Calculated properties

1. Sn3GeO8 [P2, no. 3], +2% strain applied along the [010] axis: rigid-ion Morse (force field) volume 11.3 Å³/atom
2. chalcopyrite AgGaS2 [I-42d]: PBEsol+D3(BJ) volume 20.6 Å³/atom; vs expt.: volume = 21.30 Å³/atom (diffraction)
3. BeCdSSe [R3m, no. 160]: DFT (LDA) volume 20.0 Å³/atom
4. galena (lead monosulfide): DFT-PBEsol volume 25.6 Å³/atom; vs expt.: volume = 25.91 Å³/atom (150 K, diffraction)
5. Ga2Al3N2As3 [Cm, no. 8]: BLYP volume 19.0 Å³/atom
6. PbSi6C7 [R3m]: SevenNet-0 (machine-learned potential) volume 11.5 Å³/atom
7. InScN2 [P3m1, no. 156]: LAK volume 15.5 Å³/atom
8. trigonal tellurium: PBE+D3(BJ) volume 32.0 Å³/atom; vs expt.: volume = 33.94 Å³/atom (diffraction)
9. TlNbC2 [P63mc]: DFT (r2SCAN) volume 16.4 Å³/atom
10. GeSi3 [P3m1, no. 156], biaxial ε∥ = +2%, (10-10) plane: DFT-PBEsol volume 21.7 Å³/atom
11. MgScB4 [Pmmm, no. 47]: SevenNet-0 (machine-learned potential) volume 9.9 Å³/atom
12. VSn3S8 [P2/m, no. 10], +1.5% strain applied along the [100] axis: PBE+D3(BJ) volume 21.2 Å³/atom